Computed values

* NiCu2Zn (P4/mmm): DFT (PBEsol) volume 11.4 Å³/atom; vs measured: volume = 12.01 Å³/atom (diffraction)
* InAlN2 (P-6m2): PET-MAD-S 1.6 (machine-learned potential) volume 12.5 Å³/atom